First-principles data

With r2SCAN0, we obtain for SrGa₂S₄ (Fddd) a computed direct gap Eg^dir of 4.94 eV.
Calculations on PtCu3 (Pm-3m) with r2SCAN yield a V/N of 12 A^3/atom.
When HfZn2 (Fd-3m) is measured, the volume is 16.34 Å³/atom (diffraction). Calculations on C15 HfZn₂ (Fd3̄m) with HSEsol yield a V/N of 16 A^3/atom.
With BLYP, we obtain for cubanite (CuFe₂S₃) (Pnma) a heat of formation of -0.5 eV per atom.
Measurements on LiGaO2 (Pna21) find a volume of 10.75 Å³/atom (diffraction). Calculations on β-LiGaO₂ with revPBE yield a V/N of 12 A^3/atom.
Experiment gives RhAs3 (Im-3) a bulk modulus of 130 GPa (skutterudite). With BLYP, we obtain for RhAs3 (Im-3) a bulk modulus K of 95 GPa.
Experimentally, ZnGa2O4 (Fd-3m) has a highest zone-centre phonon of 714 cm⁻¹ (Raman). Calculations on cubic spinel ZnGa₂O₄ with BLYP (remark: without LO-TO splitting) yield a highest phonon wavenumber at q = 0 (without LO–TO splitting) of 644 cm^-1.
Experimentally, BaHo2ZnO5 (Pnma) has a = 7.071, b = 12.342, c = 5.712 Å (orthorhombic green phase (BaY2CuO5 type), (Pbnm setting, x-ray powder Rietveld refinement, on the paper's own axes). With BLYP, we obtain for BaHo2ZnO5 (Pnma) a cell length a of 12.512 angstrom, a cell parameter along the b axis of 5.793 angstrom and a unit-cell parameter c of 7.210 angstrom.